r2SCAN predicts that MnAg₅Sb₂ (space group Pmm2, #25) has a volumetric mass density of 8.95 g/cc, a formation energy with respect to competing phases of 113 meV/atom, a cohesion energy of 2.78 eV atom⁻¹ and a DOS at the Fermi level of 0.26 per eV per atom. r2SCAN+U+rVV10 gives Ca₅Mg₄V₆O₂₄ (space group I4₁22, #98) a V/N of 12.1 A^3/atom. r2SCAN gives the MgSc₄(SH)₂S₆ (110) surface (space group Imm2, #44) a γ_surf of 0.45 J m-2. r2SCAN predicts that Hf₄SiC₂ (space group Cmcm, #63) has a volumetric mass density of 11.79 g/cc, a formation energy with respect to competing phases of 67 meV/atom, a cohesion energy of 7.42 eV atom⁻¹ and a DOS at the Fermi level of 0.33 per eV per atom. r2SCAN predicts that Lu₂MgHfO₆ (space group R3̄, #148) has a shear modulus of elasticity of 79 GPa and a Young modulus of 204 GPa. the study of a defect (r2SCAN, along one configuration coordinate) gives P at the S position (P_S) in ZnBeS₂ (space group Pca2₁, #29) a HR factor of the defect of 9.2 and a RT width of the acceptor PL band of 0.38 eV. HSE06 predicts that Al₆As₄S₃ (space group Cmc2₁, #36) has a calculated band gap E_g of 3.04 eV. r2SCAN+rVV10 gives the CsDyTe₄ (111) surface (space group P4/nbm, #125) a γ_surf of 0.45 J m-2. r2SCAN+rVV10 gives Sr₂PbSnTe₄ (space group R3̄m, #166) a net magnetization of 0.00 μ_B/atom. r2SCAN predicts that Hf₂GaC (space group Cmcm, #63) has a V/N of 15.7 A^3/atom. HSE06 gives Al3AsS3 (space group Pc) a HSE06 hole complexity factor of 2.4, a minimum effective mass of holes over all directions at the HSE06 level of 1.42 m₀, a HSE06 hole effective mass along the heaviest direction of 9.03 m₀, a HSE06 minimum direct VB1–VB2 splitting near the VBM of 0.10 eV, an assured N_v*K* for holes (HSE06) of 1.1 and an assured DOS mass m_d* for holes from HSE06 of 2.59 m₀. the study of a defect (r2SCAN, against HSE06's band edges) predicts that Cu at the Zn position (Cu_Zn) in K₂ZnTe₂ (space group Ibam, #72) has a defect formation energy (DFE) with E_F at the center of the band gap, under defect-favoring growth conditions of -0.01 eV. r2SCAN predicts that YCu₄P₂ (space group P4₂/mnm, #136) has a V/N of 14.0 A^3/atom. r2SCANh gives Ba4LaSbSe4 (space group I4/m) a V/N of 36.5 A^3/atom. r2SCAN+rVV10 gives Co₃IrGe₃Sb₆Se₃ (space group R3̄, #148) a shear modulus of elasticity of 58 GPa and a Young modulus of 146 GPa. HSE06 gives KBa4O4 (space group I4/m) a calculated E_g (direct) of 1.68 eV. r2SCAN gives the TiPd₈ (301) surface (space group I4/mmm, #139) a γ_surf of 1.62 J m-2. r2SCAN predicts that Ca4Cu3Ga (space group Amm2) has a volumetric mass density of 3.58 g/cc, a formation energy with respect to competing phases of 28 meV/atom, a cohesion energy of 3.05 eV atom⁻¹ and a DOS at the Fermi level of 0.51 per eV per atom. HSE06 with spin-orbit coupling where it matters, averaged at 300 K, over all directions gives MgBe₂N₂ (space group P3̄m1, #164) an avg. m_h* at the HSE06 level of 1.29 m₀. r2SCAN+U+rVV10 gives CoTeO₃ (space group R3̄, #148) an E_f of -1.20 eV atom⁻¹. r2SCAN+rVV10 gives K₅(CN₂)₂(NH₂) (space group Pccn, #56) a shear modulus of elasticity of 11 GPa and a Young modulus of 30 GPa. r2SCAN+rVV10 predicts that SrY3Si4 (space group Imm2) has an E_f of -0.77 eV atom⁻¹. vdW-DF3-opt2 predicts that CsCu₂Sb (space group C2/m, #12) has a V/N of 29.7 A^3/atom. r2SCAN+rVV10 gives Sn₄Se₉ (space group C2/m, #12) an E_f of -0.29 eV atom⁻¹. PBEsol gives Ir₃Pt₅P₃ (space group I4₁md, #109) an E_f of -0.36 eV atom⁻¹. r2SCAN+rVV10 gives Cu5Pb2Sn4 (space group P-3m1) a volumetric mass density of 9.01 g/cc, a cohesion energy of 3.65 eV atom⁻¹ and a DOS at the Fermi level of 0.333 per eV per atom. r2SCAN predicts that the PdGa₅Al₃O₁₄ (101̄4) surface (space group R3, #146) (remark: may be polar) has a γ_surf of 1.41 J m-2. r2SCAN predicts that TiSi (space group P2₁, #4) has a V/N of 14.9 A^3/atom. r2SCAN+rVV10 predicts that LiCuCdGeSe₂S₂ (space group Pmn2₁, #31) has a shear modulus of elasticity of 19 GPa and a Young modulus of 51 GPa. r2SCAN+D4 gives Sb₂TeSe₂ (space group Pnma, #62) a V/N of 30.0 A^3/atom. In the lab, Sb2TeSe2 (R3m) shows a volume of 28.79 Å³/atom (diffraction). r2SCAN predicts that CoNi₃GaGe₃ (space group Pmn2₁, #31) has a volumetric mass density of 8.25 g/cc, a formation energy with respect to competing phases of 40 meV/atom, a cohesion energy of 4.36 eV atom⁻¹ and a DOS at the Fermi level of 0.26 per eV per atom. r2SCAN+rVV10 gives CsSi₃P₂ (space group C2/m, #12) a shear modulus of elasticity of 34 GPa and a Young modulus of 83 GPa.